Formula; Symmetry; Case; Theory; Remark; Result; experiment
AlSiTe; R-3m; +1.5% shear strain between [1-100] and [0001]; HSE06; -; calculated direct gap Eg,dir 1.952 eV; -
O1 Ti6; P-31m; +1% axial strain in the [11-20] direction; GFN1-xTB (tight binding); -; mean atomic volume 15.9 Å3/atom; unstrained O1 Ti6 (P-31m): volume 15.43 Å³/atom (diffraction)
Bi1 F1 Te1; P3m1; uniaxially strained by +1.6% along [11-20], zero transverse strain; r2SCAN+D3(BJ); without LO-TO splitting; highest phonon wavenumber at q = 0 (without LO–TO splitting) 175 cm-1; -
Ca2 Mg1 Te3; P-3m1; -; LDA; -; mean atomic volume 28.3 Å3/atom; -
ordered Ge₀.₁Si₀.₉; R3m; -; HSE06; -; "calculated direct gap Eg,dir 2.082 eV; hole effective mass mh* harmonically averaged over directions 0.213 m₀"; -
potassium azide; P4/mmm; -; PET-OMat-S (machine-learned potential); -; lowest optical-branch frequency at the BZ center (negative for an imaginary mode) 79.87 cm-1; -
AlBSb2; P-4m2; -; HSE06; -; "density 5.032 g cm⁻³; average nearest-neighbor distance 2.442 Å; a-axis length 3.991 Å; unit-cell parameter c 11.66 Å; average distance from the Sb site to its 4 nearest neighbors 2.477 Å"; -
Au1 Cu2 Nb3 Zn6; Cmmm; -; r2SCAN+SOC; -; calculated energy band gap 0.00 eV; -
Cu1 La3 Se7 Sn1; P6₃; -1.2% equibiaxial strain in (0001); r²SCAN; -; "E_strain 1.319 meV atom⁻¹; average in-plane stress (tensile positive) -0.641 GPa"; -
ε-Ti2N; P42/mnm; -3% biaxial strain in the (110) plane; PBEsol+DMFT; -; "largest screened d-shell local moment in the paramagnetic phase 0.060 μB; largest unscreened (instantaneous) d-shell local moment 1.568 μB; quasiparticle mass enhancement 1.170"; -
C1 N1; Pnnm; +0.8% equibiaxial strain in (010); MACE-MPA-0 (machine-learned potential); -; "E_strain 2.040 meV atom⁻¹; average in-plane stress (tensile positive) 6.446 GPa"; -
K2NiF4-type calcium orthosilicate; I4/mmm; +2% biaxial strain parallel to (100), zero out-of-plane strain; PBE0; -; "calculated direct gap Eg,dir 7.648 eV; E_strain 10.07 meV atom⁻¹; average in-plane stress (tensile positive) 7.206 GPa"; -
Au2 Ca2 Ga1; C2/m; -; GGA-PBEsol; -; "average DOS within approximately ±0.4 eV of the Fermi level 0.484 states/eV per atom; maximum zone-centre phonon frequency ω_max of the modelled cell 204.4 cm-1"; -
Ag1 Li1 O4 Sr2; P4/mmm; -3% axial strain in the [001] direction; r2SCAN+rVV10; -; "E_strain 6.566 meV atom⁻¹; σ_uniaxial (tensile > 0) -5.197 GPa"; -
lanthanum aluminium oxide; P6₃/mmc; -; LDA; -; calculated energy band gap 3.45 eV; LaAlO3 (perovskite): band gap 5.6 eV (d-state bandgap)
Au1 Ca4 Cu1; I422; -; GGA-PBEsol; -; lowest optical-branch frequency at the BZ center (negative for an imaginary mode) -42.79 cm-1; -
Co1 Ti2; I4/mmm; at 4 GPa; OFR2; -; total magnetic moment per atom 0.13 Bohr magnetons per atom; -
Ge1 K2 Mg1 Se4; I-42m; +3.6% equibiaxial strain in (110); r2SCAN+D3(BJ); -; "average ε∞ 4.571; mean long-wavelength refractive index 2.138"; -
Ag1 Ca1 Pt1 Sr1; C2; -; r²SCAN; -; "average DOS within approximately ±0.4 eV of the Fermi level 0.397 states/eV per atom; maximum zone-centre phonon frequency ω_max of the modelled cell 183.2 cm-1"; -
Mg1 O1 Y3; Pm-3m; -; MACE-MPA-0 (machine-learned potential); -; compression modulus 73 GPa; -
Ag1 Cd1 Cs1 Te2; I-4m2; -; GGA-PBEsol; -; CBM effective mass 0.14 m₀; -
Mg2SeS; P4/mmm; 1 + 1 superlattice; DD-RSH-CAM; -; calculated energy band gap 3.34 eV; -
Co1 La1 Ni1 P2; I-4m2; +2% equibiaxial strain in (001); HSE06; -; total magnetic moment per atom 0.43 Bohr magnetons per atom; -
Au1 Br1 Cl1 I1 Na4; P2/m; uniaxially strained by +1.6% along [001], zero transverse strain; HSE06; -; calculated energy band gap 2.84 eV; -